Calculated properties

tetragonal SrPtSi$_{3}$ [I4mm] | PBEsol | D(E) averaged from about 0.2 eV below to about 0.2 eV above E$_{F}$ 0.300 states/eV per atom | Voigt–Reuss–Hill shear modulus 56.09 GPa | VRH Young's modulus 143.5 GPa | C$_{11}$ 170.9 GPa | C$_{12}$ 65.67 GPa | C$_{13}$ 79.99 GPa
orthorhombic CuAl [Pnma] | r2SCAN-L (remark: doubtful) | D(E) averaged from about 0.2 eV below to about 0.2 eV above E$_{F}$ 0.279 states/eV per atom
trigonal VTa$_{3}$CN$_{3}$ [P3m1] | HSE06 | D(E) averaged from about 0.2 eV below to about 0.2 eV above E$_{F}$ 0.284 states/eV per atom
cubic V$_{7}$Ge [Pm$\bar{3}$] | HISS | D(E) averaged from about 0.2 eV below to about 0.2 eV above E$_{F}$ 0.480 states/eV per atom
cubic CaFeO$_{3}$ [Pm$\bar{3}$m], cell parameters taken from BaFeO$_{3}$ | r2SCAN | D(E) averaged from about 0.2 eV below to about 0.2 eV above E$_{F}$ 0.128 states/eV per atom | highest spin moment of any atom 3.461 μB; vs lab value: CaFeO3 (Pnma): ordered moment 3.5 μB (for Fe, the larger of two Fe moments, in a spiral model, at 15 K, by neutron diffraction, on a powder)
InSbNAs [R3m], on the lattice of InGaNAs | LDA | D(E) averaged from about 0.2 eV below to about 0.2 eV above E$_{F}$ 0.342 states/eV per atom
hexagonal Ni$_{3}$In$_{2}$Ge [P6/mmm], (11$\bar{2}$0) biaxial strain, ε = -2.4% | r2SCAN | D(E) averaged from about 0.2 eV below to about 0.2 eV above E$_{F}$ 0.523 states/eV per atom | strain energy per atom 11.53 meV per atom | half-trace of the in-plane stress tensor (compression negative) -4.636 GPa
monoclinic AgPt$_{5}$ [C2/m] | r2SCAN+SOC | D(E) averaged from about 0.2 eV below to about 0.2 eV above E$_{F}$ 1.123 states/eV per atom